{"formula": "FLaO3Se", "sg": "P-1", "case": "-3% [001] uniaxial strain", "xc": "SevenNet-0 (machine-learned potential)", "strain-induced change in total energy [meV atom⁻¹]": 8.321, "uniaxial stress σ (positive in tension) [GPa]": -2.824}
{"formula": "MgZnCd2Te4", "sg": "Cm", "case": "+3% biaxial strain in the (010) plane", "xc": "GW (G0W0 from r²SCAN)", "calculated band gap [eV]": 1.88}
{"formula": "BaGa", "sg": "Cmcm", "xc": "optB88-vdW", "volume per atom [Å³ per atom]": 34.3}
{"formula": "antiferrodistortive O3SrTi", "xc": "HSE06 hybrid DFT", "calculated band gap [eV]": 3.39, "experiment": "band gap = 3.22 eV (perovskite, single crystal, 8 K, photoluminescence)"}
{"formula": "L12 ZrIr3", "sg": "Pm-3m", "xc": "DFT (PBEsol)", "electronic DOS in a window of about ±0.2 eV centered on the Fermi energy [states/eV per atom]": 0.691, "mean carrier speed at the Fermi energy [10⁵ m/s]": 5.212, "G_VRH [GPa]": 166.5, "Hill-averaged Young's modulus [GPa]": 421.1, "elastic constant C11 [GPa]": 444.8, "elastic constant C12 [GPa]": 224.9}
{"formula": "AgSe2Tl", "sg": "R-3m", "case": "(11-20) in-plane biaxial strain of +2.4%", "xc": "DFT (PBEsol)", "a [angstrom]": 4.061, "c lattice constant [angstrom]": 19.86, "crystal density [g/cm^3]": 8.471, "average nearest-neighbor distance ⟨d_NN⟩ [angstrom]": 2.761, "shortest Se–neighbor distance in the first coordination shell [angstrom]": 2.695, "longest center-to-vertex distance in the Se coordination polyhedron [angstrom]": 2.982}
{"formula": "AgSn2", "sg": "Fm-3m", "xc": "HSE06 hybrid DFT", "remark": "without LO-TO splitting", "ω_max(Γ) [cm^-1]": 116}
{"formula": "GaHf2Sb3", "sg": "P-4m2", "case": "at 4.5 GPa", "xc": "vdW-DF3-opt2", "calculated band gap [eV]": 0.00}
{"formula": "BBaLiO3", "sg": "C2/m", "xc": "DD-r²SCANH+SOC", "calculated band gap [eV]": 7.59}
{"formula": "In4GaAs5", "sg": "R3m", "xc": "PET-MAD-S 1.6 (machine-learned potential)", "direction-averaged lattice contribution to the thermal conductivity at 300 K [W/m-K]": 15.22, "κ_lat ⊥ c at 300 K [W/m-K]": 16.22, "average κ_L at 300 K (isotopically pure) [W/m-K]": 15.26}
{"formula": "AlN2Sc", "sg": "P4/mmm", "case": "(001) in-plane biaxial strain of +3.6%", "xc": "PET-MAD-S 1.6+D3(BJ) (machine-learned potential)", "strain-induced change in total energy [meV atom⁻¹]": 33.23, "mean biaxial stress (tension positive) [GPa]": 13.72}
{"formula": "Al5Cu3", "sg": "P-6m2", "xc": "DFT (PBEsol)", "room-temperature resistivity [uOhm cm]": 8.6}